First-principles data

Formula, Space group, Case, observed, Method, Remark, Result
Co2NiAl, P4/mmm, -2% uniaxial strain along [110], -, r2SCAN, -, magnetic moment per atom 0.8 μB per atom
HgO2, Pa-3, at a pressure of 5 GPa, -, r2SCAN, -, calculated energy band gap 0.0 eV
MgPb3S3Se, R3m, -, -, BEEF-vdW, -, enthalpy of formation -0.8 eV per atom
Fr2GeCl4, I4/mmm, -, -, PBEsol, -, elastic stiffness c13 10.03 GPa; elastic stiffness c33 37.22 GPa; elastic stiffness c44 4.19 GPa; Poisson's ratio from the Hill-averaged bulk and shear moduli 0.317; longitudinal wave velocity of the polycrystalline aggregate 2.628 km s⁻¹; polycrystalline transverse sound velocity 1.360 km s⁻¹
Na3TeF, Pm-3m, -, -, PBEsol, without LO-TO splitting, highest Γ-point phonon frequency 247 cm^-1
BeZn3Hg2S5Se, Cm, -, -, r²SCAN+rVV10, -, cell volume per atom 21 Å^3/atom
In4As2NP, Cm, +2% uniaxial strain along [001], -, r2SCAN, -, first-shell As bond distance (max.) 2.721 Å; mean transverse strain ε_trans -0.582 %
D1a WNi4, -, "uniaxially strained by +2.4% along [110], zero transverse strain", -, PET-OMAD-S (machine-learned potential), without LO-TO splitting, highest Γ-point phonon frequency 248 cm^-1
Ti2N2O, I4/mmm, -, -, PET-OMAD-S (machine-learned potential), -, elastic stiffness c44 22.05 GPa; Poisson's ratio from the Hill-averaged bulk and shear moduli 0.387; longitudinal wave velocity of the polycrystalline aggregate 8.300 km s⁻¹; polycrystalline transverse sound velocity 3.559 km s⁻¹; Debye temperature from elastic wave velocities 498.5 K
RbClF, I4/mmm, -, -, SevenNet-l3i5 (machine-learned potential), -, cell volume per atom 26 Å^3/atom
K2PdF3Br, Amm2, -, -, PBEsol, without LO-TO splitting, highest Γ-point phonon frequency 513 cm^-1
α-BeO, -, (10-10) in-plane biaxial strain of +2%, unstrained BeO (P63mc): volume 6.90 Å³/atom (diffraction), PET-OMAD-S+D3(BJ) (machine-learned potential), -, cell volume per atom 7 Å^3/atom
Nb2IrPt5, I4/mmm, uniaxially strained by -3% along [100], -, r²SCAN+SOC, -, N(E) within ~0.2 eV of EF 0.871 states/eV per atom; ΔE vs. the undeformed cell 16.03 meV/atom; axial stress under uniaxial loading (tensile positive) -11.78 GPa
In3Al4P7, R3m, -, -, PBEsol, -, "elastic stiffness c13 43.23 GPa; elastic stiffness c33 147.6 GPa; elastic stiffness c44 34.05 GPa; Poisson's ratio from the Hill-averaged bulk and shear moduli 0.285; hardness (Vickers, empirical estimate) 5.869 GPa; longitudinal wave velocity of the polycrystalline aggregate 6.046 km s⁻¹"
CdHgZn2Se4, Cm, "+2% uniaxial strain along [100], other dimensions held", -, r2SCAN, without LO-TO splitting, highest Γ-point phonon frequency 202 cm^-1
Zr2RhZn, Fm-3m, -, -, PET-OMAD-S (machine-learned potential), without LO-TO splitting, highest Γ-point phonon frequency 187 cm^-1